crystal & symmetry & case & functional & remark & result & measured \\
\hline
HfSnSSe$_3$ & P3m1 & neutral antisite Se on the Sn sublattice ($\mathrm{Se_{Sn}}$), 24 atoms per supercell, pure elements as reference & GGA-PBE & doubtful: it includes the strain energy of another functional's geometry & defect formation energy 1.5 eV & - \\
ordered Hf$_{0.5}$Ti$_{0.5}$Si$_{0.5}$Ge$_{0.5}$ & P1 & neutral antisite Ti on the Ge sublattice ($\mathrm{Ti_{Ge}}$) (next to 4 Hf, 2 Si and 3 Ti), 32 atoms per supercell, pure elements as reference & SevenNet-l3i5 (machine-learned potential) & - & defect formation energy 1.7 eV & - \\
TiAlC2 & R-3m & (10-10) surface, 5.3 Å film & GGA-PBE & - & work function 3.8 eV & - \\
BN & P$\bar{6}$m2 & two-dimensional crystal, 2L & HSE & - & theoretical smallest direct gap 5.925 eV & BN (hexagonal (h-BN), P63/mmc): smallest direct gap = 6.45 eV (film, doped, 300 K, photocurrent excitation spectroscopy) \\
Hg$_2$ZnTe$_3$(010) surface & Imm2 & 6.9 Å thick film & r²SCAN & - & electron affinity 3.9 eV & - \\
ordered Ta$_{0.5}$Nb$_{0.5}$C(110) surface & P4/mmm & 8.9 Å thick film & GGA-PBEsol & doubtful & density of states within about 0.2 eV of the Fermi level 0.421 states/eV per atom & - \\
NbS$_2$ & P6$_3$/mmc & two-dimensional crystal, 2L & WC & - & density of states within about 0.2 eV of the Fermi level 0.824 states/eV per atom & - \\
MgTiO$_3$ & - & two-dimensional crystal & GGA-PBE & - & electron affinity 1.6 eV & - \\
Y$_3$TlZnAs$_3$P & R3m & - & PET-OMat-S (machine-learned potential) & - & bulk modulus 37 GPa & - \\
NiO & R-3m & Cr substituting for Ni, 1 in 14 & GGA-PBEsol & doubtful: the moment doesn't fit the electron count, so bands are partly filled on this k-mesh & net spin moment of the cell 1.556 μB; largest spin moment on one atom 2.724 μB & - \\
Heusler MnCo$_2$Si(110) surface & - & 5.9 Å thick film & GGA-PBEsol & - & surface energy 2.5 J/m2 & - \\
Bi2Sb4Te9 & - & neutral Te vacancy (site 8 of 9) in a sheet, 30-atom cell & r²SCAN & doubtful & electron affinity 4.3 eV & - \\
ScMnNi$_2$P$_2$ & Pmc2$_1$ & - & r²SCAN & - & density of states within about 0.4 eV of the Fermi level 0.362 states/eV per atom; spin polarisation near the Fermi level 22.39 %; largest spin moment on one atom 3.555 μB & - \\
θ-Al2Cu & I4/mcm & - & GGA-PBE & - & volume 15 Å³/atom & volume = 14.96 Å³/atom (diffraction) \\
Pt$_3$SSe$_5$ & P31m & two-dimensional crystal, 3L & PET-OMat-S+D3(BJ) (machine-learned potential) & - & cleavage energy 0.7 J/m2 & - \\
K$_4$ZnP$_2$ & R$\bar{3}$m & S substituting for P ($\mathrm{S_{P}}$), 1-in-8 replacement & GGA-PBEsol & doubtful: the moment doesn't fit the electron count, so bands are partly filled on this k-mesh & net spin moment of the cell 0.750 μB; largest spin moment on one atom 0.023 μB & - \\
BiSbSeTe$_2$ & - & Sn substituting for Sb ($\mathrm{Sn_{Sb}}$) in a sheet, 1-in-4 replacement & GGA-PBEsol & - & lattice constant a 4.210 Å; lattice constant b 7.291 Å; height between the outermost atoms 7.148 Å; mean distance from the doped site to its 6 nearest neighbours 2.965 Å; change in area per atom 0.242 % & - \\
ordered Cd$_{0.5}$Zn$_{0.5}$S$_{0.5}$Se$_{0.5}$(11$\bar{2}$0) surface & P3m1 & 8.2 Å thick film & PBE0@PBE & - & ionization energy 7.1 eV & - \\
Al$_2$B$_3$N$_4$P & Cm & neutral missing N atom ($\mathrm{v_{N}}$) (next to 2 B), supercell size: 30 atoms & GGA-PBEsol & - & largest shift of a host atom 0.299 Å & - \\
rock-salt HoS(110) surface & - & 3.9 Å thick film & GGA-PBE & - & spin polarisation near the Fermi level -69.31 %; largest spin moment on one atom 3.271 μB & - \\
Pt$_3$Se$_4$Te$_2$ & P3m1 & Bi substituting for Te ($\mathrm{Bi_{Te}}$) (site 1 of 2), 1-in-8 replacement & PBE+D3(BJ) & - & density of states within about 0.4 eV of the Fermi level 0.309 states/eV per atom & - \\
ordered Zr$_{0.5}$Ti$_{0.5}$O$_2$(001) surface & P2/c & 10.2 Å thick film & GGA-PBEsol & - & mean distance to the nearest neighbour 1.929 Å; distance between the film's outermost nuclei 8.616 Å; shortest distance between two atoms 1.796 Å & - \\
LaYCu$_2$Sb$_4$ & P4mm & neutral B at an interstitial site ($\mathrm{B_{i}}$), supercell size: 32 atoms & GGA-PBEsol & - & density of states within about 0.4 eV of the Fermi level 0.262 states/eV per atom & - \\
AgAlSSe(010) surface & Cc & 4.1 Å thick film & r²SCAN & doubtful: it includes the strain energy of another functional's geometry & surface energy 0.4 J/m2 & - \\
K2CdSe2O6 & R-3m & Al substituting for Se, 1 in 8 & r²SCAN & - & lattice constant a 5.745 Å; lattice constant c 18.74 Å; mean distance from the doped site to its 3 nearest neighbours 1.684 Å; change in volume per atom 0.251 % & - \\
AgLiCl$_2$ & R$\bar{3}$m & - & MACE-MPA-0 (machine-learned potential) & - & volume 20 Å³/atom & - \\
ordered BeSe$_{0.5}$S$_{0.5}$ & P$\bar{4}$m2 & - & GW (G₀W₀@PBE) & - & theoretical band gap 3.7 eV & - \\
pyrite-type PdSe$_2$(001) surface & - & 9.4 Å thick film & r²SCAN & doubtful: it includes the strain energy of another functional's geometry & surface energy 0.3 J/m2 & - \\
NiZnSn$_2$ & P$\bar{3}$m1 & - & GGA-PBEsol & - & density of states within about 0.2 eV of the Fermi level 0.385 states/eV per atom; mean Fermi velocity 8.938 10⁵ m/s; shear modulus (Hill average) 39.74 GPa; Young's modulus (Hill average) 103.5 GPa; elastic constant C11 137.1 GPa; elastic constant C12 71.36 GPa & - \\
ordered Si$_{0.5}$Ge$_{0.5}$ & P$\bar{6}$m2 & Fe substituting for Si ($\mathrm{Fe_{Si}}$), 1-in-18 replacement & RPBE & doubtful: it includes the strain energy of another functional's geometry & substitution energy 2.0 eV & - \\
Cu$_2$SnBi & P$\bar{6}$m2 & - & GGA-PBEsol & without LO-TO splitting & top optical phonon 212 cm-1 & - \\
L12 PtAu$_3$ & - & - & GGA-PBEsol & - & density 19.81 g/cm³; mean distance to the nearest neighbour 2.856 Å; lattice constant a 4.039 Å; mean distance from Pt to its 12 nearest neighbours 2.856 Å; mean distance from Au to its 12 nearest neighbours 2.856 Å & - \\